Simulation summary

| crystal | space group | case | method | remark | result | experimental value |
|---|---|---|---|---|---|---|
| SrPd4O8 | R-3m | - | r²SCAN | - | volume 15 Å³ per atom | - |
| BaCaSe2 | P4/mmm | - | TPSSh | - | theoretical band-gap energy 2.7 eV | - |
| La6Cd3In | Pmm2 | - | r²SCAN | without LO-TO splitting | highest Γ-point phonon frequency 133 cm⁻¹ | - |
| moissanite-6H (SiC) | - | (11-20) plane strained biaxially by +2% | GGA-PBEsol | - | volume 11 Å³ per atom | unstrained SiC (6-layer polytype, P63mc): volume 10.36 Å³/atom (diffraction) |
| NiY2SiO6 | R-3 | - | SCAN | - | theoretical band-gap energy 3.3 eV | - |
| Na3TaSe4 | I-42m | at 3 GPa | r²SCAN | - | average electronic part of the relative permittivity 3.845; orientationally averaged refractive index in the long-wavelength limit 1.961; double refraction (n_e − n_o) -0.017 | - |
| Au2InAlS2Se2 | P1 | - | HISS | - | lowest q = 0 optical phonon frequency ν_opt (minus sign if imaginary) 40.16 cm⁻¹ | - |
| Ru2ZrGe | P4/mmm | - | TM | - | density of states N(E) averaged over approximately E_F ± 0.4 eV 0.229 states/eV per atom | - |
| Ca2O2BrCl | C2/m | - | HSE06+D3(BJ) | doubtful | effective mass of electrons 1.30 m_0 | - |
| TaTiRu4Rh2 | P4/mmm | - | PET-OMat-S (machine-learned potential) | - | lowest q = 0 optical phonon frequency ν_opt (minus sign if imaginary) 98.28 cm⁻¹ | - |
| RbAlGeBr6 | P312 | - | MS0 | doubtful | effective mass of electrons 1.06 m_0 | - |
| Sc2Zr2FeRuCo2 | I4mm | +2.4% biaxial strain in the (001) plane | r²SCAN | - | volume 16 Å³ per atom | - |
| Pd2Ni2GeSi | P4mm | - | GGA-PBEsol | - | compression modulus 196 GPa | - |
| Zn2SnTe4 | P-42m | - | OFR2 | - | volume 31 Å³ per atom | - |
| Cs2BaSrF6 | Fm-3m | - | AM05 | doubtful | direction-averaged hole mass m_h (harmonic mean) 1.428 m_0 | - |
| LaHBrI | R3m | - | rVV10 | - | effective mass of electrons 1.39 m_0 | - |